[r²SCAN] Sc₃IrO₆ (space group R3̄, rhombohedral): heat of formation = -3.03 eV atom⁻¹
[r2SCAN+rVV10] CuSb (space group P6₃/mmc, hexagonal): heat of formation = 0.03 eV atom⁻¹
[HSE06+D3] Nd₃AlS₆ (space group Cmc2₁, orthorhombic): heat of formation = -2.12 eV atom⁻¹
[r²SCAN] Ti₆Ga₂O (space group Fm3̄m, cubic): heat of formation = -0.95 eV atom⁻¹
[r²SCAN] rutile-type rhodium dioxide, nonmagnetic calculation: heat of formation = -0.96 eV atom⁻¹ [lab value: RhO2 (P42/mnm): formation enthalpy -245 kJ/mol (extrapolated from measurements at 850 to 1,050 K, at 298 K, from a solid-state electrochemical cell's emf)]
[r²SCAN] K₂VTe₃O₁₂ (space group R3̄m, rhombohedral): heat of formation = -1.59 eV atom⁻¹
[r²SCAN] Sr₃Zn₂P₄ (space group C2/m, monoclinic): heat of formation = -1.02 eV atom⁻¹
[r2SCANh] zinc orthovanadate (space group Cmce, orthorhombic): heat of formation = -2.17 eV atom⁻¹
[r2SCAN+rVV10] La₅GeTe₄ (space group I4/m, tetragonal): heat of formation = -1.73 eV atom⁻¹
[r²SCAN] TbHI₂ (space group R3m, rhombohedral): heat of formation = -1.40 eV atom⁻¹
[r²SCAN] MgB (space group R3̄m, rhombohedral): heat of formation = -0.14 eV atom⁻¹
[r²SCAN] full-Heusler Ru₂VGa: heat of formation = -0.55 eV atom⁻¹